Simulation summary

compound & symmetry & case & theory & remark & result & lab value \\
\hline
Ba$_{2}$ZrSnS$_{6}$ & Pmn2$_{1}$ & - & PBEsol & - & volume per atom 25 Å³ per atom & - \\
Cu$_{3}$NO$_{3}$Se & R3c & - & M06-2X & - & calculated minimum vertical band gap 5.197 eV & - \\
KGaS$_{2}$ & C2 & - & PET-MAD-S 1.6 (machine-learned potential) & - & Hill-averaged shear modulus G$_{H}$ 7.34 GPa; E$_{VRH}$ 19.27 GPa; ν$_{H}$ 0.313; longitudinal sound velocity v$_{l}$ (polycrystalline) 3.395 km s⁻¹; polycrystalline shear wave velocity 1.772 km s⁻¹; Debye temperature from elastic constants 188.5 K & - \\
RhPt$_{2}$AlGa & Cmmm & (100) in-plane biaxial strain of +1.2% & r2SCAN & - & mean density of states in a window of roughly ±0.2 eV centred on E$_{F}$ 0.243 states/eV per atom; elastic strain energy 3.792 meV atom⁻¹; half-trace of the in-plane stress tensor (compression negative) 3.485 GPa & - \\
La$_{2}$InO$_{2}$ & I4/mmm & (001) in-plane biaxial strain of +1.6% & HSEsol & - & mean density of states in a window of roughly ±0.2 eV centred on E$_{F}$ 0.665 states/eV per atom; elastic strain energy 4.498 meV atom⁻¹; half-trace of the in-plane stress tensor (compression negative) 1.717 GPa & - \\
HfO$_{3}$ & Cmcm & - & TPSS & - & onset of the high-absorption region (α ≥ 10/μm) 5.981 eV; optical reflectance for 589 nm light 12.28 %; n(589 nm) 2.079; imaginary part of the refractive index at 589 nm 0.000; n(193 nm) 2.767; imaginary part of the refractive index at 193 nm 0.303 & - \\
LaZrNO2 & Pmma & - & LAK & - & volume per atom 15 Å³ per atom & - \\
ZrMo2O8 & P-3m1 & +1% uniaxial strain along [1-100] & HSE06+D3 & - & volume per atom 16 Å³ per atom & unstrained ZrMo2O8 (C2/c): volume 13.00 Å³/atom (diffraction) \\
PtAl$_{2}$ & I4/mmm & - & MACE-MPA-0 (machine-learned potential) & - & volume per atom 15 Å³ per atom & PtAl2 (Fm-3m): volume 17.20 Å³/atom (diffraction) \\
RhCu$_{4}$Al$_{5}$ & C2/m & - & HISS & - & calculated band gap 0.0 eV & - \\
CrPt$_{6}$Pb & P4/mmm & - & revTPSS & - & formation energy from the elements -0.2 eV per atom & - \\
FePd3Ni4 & I4/mmm & - & PET-OMat-S (machine-learned potential) & - & Hill-averaged shear modulus G$_{H}$ 76.31 GPa; E$_{VRH}$ 199.7 GPa; elastic modulus C$_{11}$ 241.3 GPa; elastic modulus C$_{12}$ 140.6 GPa; elastic modulus C$_{13}$ 142.9 GPa; elastic modulus C$_{33}$ 225.9 GPa & - \\
LuScTa$_{2}$O$_{8}$ & P2 & (100) in-plane biaxial strain of -0.75% & PBEsol & - & electron effective mass 1.69 mₑ & - \\
Ag$_{2}$Sn$_{3}$Pb & Pn-3m & lattice fixed to that of Cu$_{2}$Sn$_{3}$Pb & PBEsol & doubtful & mean density of states in a window of roughly ±0.4 eV centred on E$_{F}$ 0.520 states/eV per atom & - \\
TaNbCN & C2/m & - & PBEsol & - & formation energy from the elements -0.9 eV per atom & - \\
SrRu$_{2}$O$_{6}$ & P-31m & (11-20) in-plane biaxial strain of +0.75% & PBEsol+DMFT & - & calculated band gap 0.0 eV & unstrained SrRu2O6 (P-31m): band gap 0.4 eV (single crystal, 10 K, Ru L3 RIXS) \\